Simulation summary

Within GGA-PBE, Ca2Y2CAs2 [P-6m2] is found to have an elastic stiffness constant C33 of 112.8 GPa, an elastic stiffness constant C44 of 25.56 GPa and a Voigt-Reuss-Hill Poisson ratio ν_VRH of 0.322.
Within MACE-MPA-0 (machine-learned potential), the (010) face of MgCdZn₂O₄ [Cm, #8] (film thickness 8.3 Å) is found to have a γ_surf of 0.85 J/m².
Within GGA-PBEsol, a sheet of HfZrS2TeSe (remark: doubtful: it includes the strain energy of another functional's geometry) is found to have a ΔEf of -1.29 eV/atom.
Within GGA-PBEsol, P substituting for O in anatase-type ZrO2 [I41/amd] (1 in 20) is found to have a lattice parameter c of 10.62 Å, a mean dopant–neighbour distance over the 3 closest atoms of 2.513 Å and a volumetric strain based on volume per atom of 2.611 %.
Co₅NiCu₂ [P2/m, #10] was studied in GGA-PBEsol, where its net magnetic moment μ equals 1.10 μ_B/atom.
In experiments on MoB (I41/amd), the formation enthalpy is -103.9 kJ/mol (powder, 298 K). Within GGA-PBE, MoB [I4₁/amd, #141] is found to have a ΔEf of -0.51 eV/atom.
Within GGA-PBE, the (112̄0) face of ordered Ga₀.₅Al₀.₅As [P3m1, #156] (film thickness 4.0 Å) is found to have an E_vac − E_VBM of 5.61 eV.
Mo3Co3Ge2Si2 [Pm] was studied in r²SCAN, where its volume per atom equals 13.9 Å3/atom.